Calculated properties

crystal  space group  system  method  remark  result  observed
Ni3InSn2  P6/mmm, No. 191  biaxially strained by +1.5% in the (0001) plane  PET-OMat-S (machine-learned potential)  -  lowest ω_opt(Γ) (< 0 if imaginary) 74.87 cm-1  -
CaCdAsH  P63mc  +1% uniaxial strain along [11-20]  DFT (r2SCAN)  -  cell volume per atom 20.3 Å3/atom  -
Ti3FeAl4  P4/mmm, No. 123  -  MS-B86bl  -  formation enthalpy -0.39 eV atom⁻¹  -
La2YF3Br6  C2/m  -  rVV10  doubtful  directionally averaged hole effective mass (harmonic mean) 1.857 m_e  -
SbAlPAs  R3m, No. 160  -  SevenNet-l3i5 (machine-learned potential)  -  formation enthalpy -0.15 eV atom⁻¹  -
gray Se  -  biaxially strained by -1% in the (10-10) plane  PBEsol+D3(BJ)  -  calculated Eg (direct) 0.242 eV  unstrained Se (P3221): smallest direct gap = 1.95 eV (at an unstated temperature)
ordered K0.5Rb0.5TlO  Cm, No. 8  (010) biaxial strain, ε∥ = -2.4%, ε⊥ = 0  DFT-PBEsol  -  lowest ω_opt(Γ) (< 0 if imaginary) 52.41 cm-1; average ε∞ 5.255; isotropically averaged refractive index n(λ → ∞) 2.292  -
elpasolite Cs2LiLaCl6  -  -  DFT-PBEsol  -  cell volume per atom 29.6 Å3/atom  -
ZrO2  Pnma  -  hybrid DFT (HSE06)  -  calculated Eg (direct) 5.822 eV  ZrO2 (monoclinic, P21/c): smallest direct gap = 5.3 eV (electron energy loss spectroscopy)
LiCu3  Pm-3m, No. 221  +2.4% shear deformation between [110] and [001]  vdW-DF2  -  density of electronic states g(E) within roughly 0.2 eV on either side of the Fermi level 0.361 states/eV per atom; energy difference ΔE with respect to the unstrained lattice 1.026 meV/atom; tangential stress 0.975 GPa  -
Pt5Cu  P4/mmm  -  DFT-PBEsol  -  electron-phonon resistivity at 300 K 12.4 μΩ cm  -
Ca6ZrSe2S6  Fm-3m  -  hybrid DFT (HSE06)  -  calculated density 3.004 g cm⁻³; average nearest-neighbor distance 2.743 Å; a-axis lattice constant 11.47 Å; average Zr-site bond length (6 nearest neighbors) 2.601 Å  -
tetradymite-type Sb2SeTe2  -  at 4 gigapascals  HSE06+D3(BJ)  -  cell volume per atom 26.8 Å3/atom  Sb2SeTe2 (R-3m) at ambient pressure: volume = 30.32 Å³/atom (302 K, diffraction)
Al2NP  R3m, No. 160  -  PBEsol+D3(BJ)  -  lowest ω_opt(Γ) (< 0 if imaginary) 145.6 cm-1  -
AlVO4  F-43m, No. 216  -  BLYP+U  -  bulk modulus K 92 GPa  -
Sc4AsSb2Bi  P2/m, No. 10  -  DFT (r2SCAN)  -  calculated VBM–CBM gap 0.00 eV  -
RbYTe2  P-3m1  -  DFT-PBEsol  -  static dielectric constant κ 13.3  -
BaCdCu2O4  Cmmm, No. 65  -  hybrid DFT (HSE06)  -  calculated VBM–CBM gap 0.00 eV  -
Ru2CoAl3  Cmmm  -  HISS  -  calculated VBM–CBM gap 0.00 eV  -
Be3Zn3S5Se  P3m1, No. 156  biaxially strained by +2% in the (0001) plane  DFT-PBEsol  without LO-TO splitting  maximum zone-center phonon frequency (no LO-TO splitting) 617 cm-1  -
Y2GaSb4  P-4m2, No. 115  -  PET-OMAD-S (machine-learned potential)  -  formation enthalpy -0.68 eV atom⁻¹  -
Ti3MoGe2  P-3m1, No. 164  -  PET-OMat-S (machine-learned potential)  -  formation enthalpy -0.48 eV atom⁻¹  -
Ga2GeS  I-42d, No. 122  -  PET-MAD-S 1.6 (machine-learned potential)  without LO-TO splitting  maximum zone-center phonon frequency (no LO-TO splitting) 303 cm-1  -
InScY4Sb6  Cm, No. 8  -  MACE-MPA-0 (machine-learned potential)  -  bulk modulus K 45 GPa  -
NiAuAl2  P3m1  -  EAM (force field)  doubtful: it relaxed to a cell whose proportions differ from the given one's by over 8%  lowest ω_opt(Γ) (< 0 if imaginary) 61.99 cm-1  -
TaWRu6  P4/mmm, No. 123  -  HISS+SOC  -  cell volume per atom 14.0 Å3/atom  -
Sc6Sn2N  Fm-3m, No. 225  -  MGGAC  -  density of electronic states g(E) within roughly 0.2 eV on either side of the Fermi level 1.088 states/eV per atom  -
Pt2Cu3Ni3  Fmmm, No. 69  -  DFT-PBEsol  -  bulk modulus K 219 GPa  -
Ta3GaC2  P63/mmc  -  r2SCAN+SOC  -  formation enthalpy -0.67 eV atom⁻¹  -
Mg2SrWO6  C2/m, No. 12  with the lattice vectors of Cd2SrWO6  DFT (r2SCAN)  -  lowest ω_opt(Γ) (< 0 if imaginary) -83.80 cm-1; average ε∞ 3.908; isotropically averaged refractive index n(λ → ∞) 1.977  -
MgScYAl  F-43m, No. 216  -  DFT (LDA)  -  bulk modulus K 67 GPa  -
LaPdP  I4_1md, No. 109  -  BEEF-vdW  -  bulk modulus K 99 GPa  -